PBEsol run on Co₄Pt₂Cu (space group R3̄m, no. 166) finished: lattice constant a = 2.609 Å, lattice constant c = 43.59 Å, density = 13.37 g/cm³, mean distance to the nearest neighbour = 2.503 Å, shortest distance between two atoms = 2.402 Å
r2SCAN run on Cs₂NaVO₄ (space group P2₁/m, no. 11) finished: lattice constant a = 6.053 Å, lattice constant b = 6.164 Å, lattice constant c = 8.320 Å, density = 4.325 g/cm³, mean distance to the nearest neighbour = 2.128 Å, β of the conventional cell = 92.97 °; vs measured: a = 8.399, b = 6.247, c = 6.148 Å (diffraction, on the paper's own axes)
rVV10 run on 2H-niobium(IV) sulfide, Sb substituting for Nb (Sb_Nb), site fraction 1/8 finished: lattice constant a = 3.435 Å, lattice constant c = 12.00 Å, mean distance from the doped site to its 6 nearest neighbours = 2.672 Å, change in volume per atom = 3.611 %
r2SCAN run on InGa6AlSb8 (space group P1) finished: lattice constant a = 4.380 Å, lattice constant b = 7.581 Å, lattice constant c = 15.16 Å
r2SCAN run on CoNiCu₃ (space group I4mm, no. 107) finished: lattice constant a = 2.489 Å, lattice constant c = 17.95 Å, density = 9.212 g/cm³, mean distance to the nearest neighbour = 2.467 Å, shortest distance between two atoms = 2.434 Å
r2SCAN run on ordered Sn₀.₀₆₂₅Ge₀.₉₃₇₅ (space group P4̄2m, no. 111), In substituting for Ge (In_Ge) (site 1 of 6), doped with 3.33% indium finished: lattice constant a = 5.742 Å, lattice constant c = 11.60 Å, mean distance from the doped site to its 4 nearest neighbours = 2.624 Å, change in volume per atom = 1.399 %
r2SCAN run on dizirconium silicide (Zr₂Si) (space group I4/mcm, no. 140) finished: lattice constant a = 6.631 Å, lattice constant c = 5.295 Å; vs measured: a = 6.612, c = 5.294 Å (CuAl2 type (C16), X-ray diffraction)
PBEsol run on RhPd₃Te₆ (space group R3, no. 146), Se substituting for Te (Se_Te) (site 2 of 2), site fraction 1/18 finished: lattice constant a = 7.045 Å, lattice constant c = 16.11 Å, mean distance from the doped site to its 4 nearest neighbours = 2.592 Å, change in volume per atom = -1.019 %